{"formula": "Ba3HfTi2O9", "sg": "Pmm2", "case": "uniaxial strain ε = +0.8% along [010]", "xc": "GGA-PBE", "computed band gap [eV]": 2.14}
{"formula": "VC", "sg": "P63/mmc", "case": "atoms initially in the NiAs-type arrangement", "xc": "GGA-PBE", "energy of formation [eV/atom]": -0.26, "observed": "VC (cubic, Fm-3m): formation enthalpy -100.8 kJ/mol, or -0.5224 eV/atom (298 K)"}
{"formula": "WMoP2Br2", "sg": "P-6m2", "case": "at 0.5 GPa", "xc": "rVV10", "density of states within about 0.2 eV of the Fermi level [states/eV per atom]": 0.993}
{"formula": "MnPtAgGe", "sg": "F-43m", "xc": "SCAN", "density of states within about 0.2 eV of the Fermi level [states/eV per atom]": 0.322, "mean Fermi velocity [10⁵ m/s]": 7.077, "spin polarisation near the Fermi level [%]": -4.11, "largest spin moment on one atom [μB]": 4.093}
{"formula": "rock-salt SnSe", "xc": "GGA-PBEsol", "elastic constant C11 [GPa]": 149.4, "elastic constant C12 [GPa]": 10.26}
{"formula": "NiSi2", "sg": "Fm-3m", "xc": "GFN1-xTB (tight binding)", "elastic constant C11 [GPa]": 94.73, "elastic constant C12 [GPa]": 98.84, "elastic constant C44 [GPa]": 18.72}
{"formula": "CoCu3", "sg": "P-6m2", "xc": "GGA-PBE", "density of states within about 0.2 eV of the Fermi level [states/eV per atom]": 0.665, "mean Fermi velocity [10⁵ m/s]": 4.307, "spin polarisation near the Fermi level [%]": -50.48, "largest spin moment on one atom [μB]": 1.702}
{"formula": "Mg10TlPb", "sg": "C2", "xc": "GGA-PBE", "energy of formation [eV/atom]": -0.02}
{"formula": "EuDyCoGe2", "sg": "C2/m", "xc": "PBE+U", "energy of formation [eV/atom]": -0.62}
{"formula": "BaB6", "sg": "Pm-3m", "xc": "r²SCAN", "volume [Å³/atom]": 11.1, "observed": "volume 11.11 Å³/atom (diffraction)"}
{"formula": "WMo2ReS8", "sg": "P3m1", "case": "+0.75% (0001) biaxial strain", "xc": "PBE+D3(BJ)", "density of states within about 0.4 eV of the Fermi level [states/eV per atom]": 0.261, "spin polarisation near the Fermi level [%]": 15.00, "largest spin moment on one atom [μB]": 0.328, "energy relative to the unstrained cell [meV/atom]": 0.664, "mean in-plane stress, positive in tension [GPa]": 1.394}
{"formula": "Cs2PbSnCl6", "sg": "P4/mmm", "xc": "GGA-PBEsol", "computed smallest direct gap [eV]": 1.065}
{"formula": "delta′-LiAl3", "sg": "Pm-3m", "xc": "GGA-PBEsol", "remark": "without LO-TO splitting", "top optical phonon [cm-1]": 368}
{"formula": "WSSe", "case": "sheet", "xc": "r²SCAN", "electron affinity [eV]": 3.79}
{"formula": "GeSi2C3", "sg": "P63mc", "case": "on the lattice of SnSi2C3", "xc": "r²SCAN", "mean distance to the nearest neighbour [Å]": 1.972, "mean distance from the Ge site to its 4 nearest neighbours [Å]": 2.027}
{"formula": "YGa2AlN4", "sg": "P-42m", "xc": "DFT-LDA", "hole mass (harmonic mean over directions) [m_e]": 1.202}
{"formula": "TiMoN2", "sg": "P63/mmc", "xc": "GGA-PBE", "bulk modulus [GPa]": 306}
{"formula": "CaMg7Ge4", "sg": "P-43m", "xc": "GGA-PBE", "density [g/cm³]": 2.998, "mean distance to the nearest neighbour [Å]": 2.804, "lattice constant a [Å]": 6.521, "mean distance from the Ge site to its 8 nearest neighbours [Å]": 2.824}
{"formula": "Mg2SiO4", "sg": "I4/mmm", "case": "P = 10 GPa", "xc": "GW (G₀W₀@PBE)", "computed band gap [eV]": 6.29, "observed": "Mg2SiO4 (forsterite, Pnma) at ambient pressure: band gap 8.4 eV (single crystal)"}
{"formula": "Cd3In2O6", "sg": "R3m", "xc": "GGA-PBE", "remark": "doubtful: the gap is so narrow that the bands may be crossed or inverted", "computed band gap [eV]": 0.10}
{"formula": "w-BN", "sg": "P63mc", "xc": "B3LYP", "computed band gap [eV]": 7.29, "observed": "BN (hexagonal, P63/mmc): band gap 5.9 eV (direct)"}
{"formula": "Cd3ZnSe4", "sg": "P21", "case": "uniaxial strain ε = +1% along [001]", "xc": "HSE06@PBE", "computed smallest direct gap [eV]": 1.553}
{"formula": "cubic SrTiO3", "sg": "Pm-3m", "case": "uniaxial strain ε = +2% along [110]", "xc": "GGA-PBE", "volume [Å³/atom]": 12.4, "observed": "unstrained SrTiO3 (Pm-3m): volume 11.91 Å³/atom (diffraction)"}
{"formula": "In5GaSe6", "case": "sheet, -0.75% biaxial strain in its plane", "xc": "r²SCAN", "remark": "doubtful", "ionization energy [eV]": 6.22}